DFT results

Q: What does r²SCAN+rVV10 give for Bi25O24Cl27 [Pm]?
A: The cell volume per atom is 20 Å^3/atom.

Q: What does r2SCAN meta-GGA give for La3Pd4Ga7 [Immm]?
A: The cell volume per atom is 20 Å^3/atom.

Q: What does r²SCAN+U give for CdFeMo2O8 [#82]?
A: The cell volume per atom is 12 Å^3/atom.

Q: What does r²SCAN+U give for Mn2CrO6 [#14]?
A: The cell volume per atom is 9 Å^3/atom.

Task: estimate the DFT (PBE) result for barium monoferrite [#162].
Answer: cell volume per atom 16 Å^3/atom
Experiment gives BaFe2O4 (Cmc21) a volume of 15.47 Å³/atom (diffraction).

Q: What does r2SCAN meta-GGA give for TaNbCo4In2 [R-3m]?
A: The cell volume per atom is 14 Å^3/atom.

Task: estimate the HSE06 hybrid DFT result for TlLuO2 [#166].
Answer: cell volume per atom 16 Å^3/atom

Q: What does DFT (PBE) give for LaHTe [#187]?
A: The cell volume per atom is 23 Å^3/atom.

Q: What does r²SCAN+rVV10 give for CaSiAs2 [#122]?
A: The cell volume per atom is 24 Å^3/atom.

Q: What does DFT (PBE) give for Cs2MgSiO4 [#36]?
A: The cell volume per atom is 20 Å^3/atom.

Q: What does r2SCAN meta-GGA give for Ba2ZnBr4F2 [#115]?
A: The cell volume per atom is 27 Å^3/atom.

Q: What does DFT (PBE) give for rubidium tetrachloroaurate [#15]?
A: The cell volume per atom is 33 Å^3/atom.
As measured, it has a volume of 29.33 Å³/atom (diffraction).

Task: estimate the r²SCANh result for K2SrTiO4 [#82].
Answer: cell volume per atom 19 Å^3/atom

Task: estimate the r²SCAN+U result for lanthanum cobaltite [#15].
Answer: cell volume per atom 11 Å^3/atom
Measurements on LaCoO3 (Pm-3m) find a volume of 11.15 Å³/atom (diffraction).

Task: estimate the r2SCAN meta-GGA result for Eu4N3Cl [#166].
Answer: cell volume per atom 19 Å^3/atom

Q: What does r2SCAN meta-GGA give for BaCdH4 [Cmc21]?
A: The cell volume per atom is 15 Å^3/atom.

Task: estimate the HSE06 hybrid DFT result for chalcopyrite ZnSiSb2.
Answer: cell volume per atom 28 Å^3/atom

Task: estimate the DFT (PBE) result for CrMoCl6 [#43].
Answer: cell volume per atom 26 Å^3/atom

Task: estimate the r²SCAN+rVV10 result for AgBi2SbO6 [#146].
Answer: cell volume per atom 14 Å^3/atom

Task: estimate the r²SCAN+rVV10 result for Ba2InS3Br [#40].
Answer: cell volume per atom 31 Å^3/atom

Task: estimate the r2SCAN meta-GGA result for potassium hexafluoroiodate [#31].
Answer: cell volume per atom 19 Å^3/atom

Task: estimate the r2SCAN meta-GGA result for manganese(II,III) oxide [#55].
Answer: cell volume per atom 10 Å^3/atom
As measured, Mn3O4 (I41/amd) has a volume of 11.16 Å³/atom (diffraction).

Task: estimate the r2SCAN meta-GGA result for Cs2NiO2 [#166].
Answer: cell volume per atom 32 Å^3/atom

Q: What does DFT (PBE) give for ScPtGa [Pnma]?
A: The cell volume per atom is 18 Å^3/atom.

Task: estimate the r2SCAN meta-GGA result for inverse Heusler Fe2CuAl.
Answer: cell volume per atom 12 Å^3/atom

Task: estimate the HSE06+D3 result for Mo2TcO8 [#12].
Answer: cell volume per atom 14 Å^3/atom

Task: estimate the r²SCAN+D4 result for Sb2TeSe2 [#166].
Answer: cell volume per atom 29 Å^3/atom
In the lab, Sb2TeSe2 (R3m) shows a volume of 28.79 Å³/atom (diffraction).

Q: What does r2SCAN meta-GGA give for Sc5Ga13 [#65]?
A: The cell volume per atom is 17 Å^3/atom.

Q: What does r2SCAN meta-GGA give for FePt(CN)2 [R-3m]?
A: The cell volume per atom is 12 Å^3/atom.

Q: What does r2SCAN meta-GGA give for NbCo4Be2Si2 [#129]?
A: The cell volume per atom is 11 Å^3/atom.

Task: estimate the DFT (PBE) result for CsTl2HgCl5 [#140].
Answer: cell volume per atom 34 Å^3/atom

Task: estimate the DFT (PBE) result for Ba3USb3 [#161].
Answer: cell volume per atom 38 Å^3/atom